Experiment gives TaIrSi (Pnma) a volume of 14.64 Å³/atom (diffraction).
Task: estimate the BEEF-vdW result for TaIrSi in F-43m.
Answer: volume 17.6 Å³/atom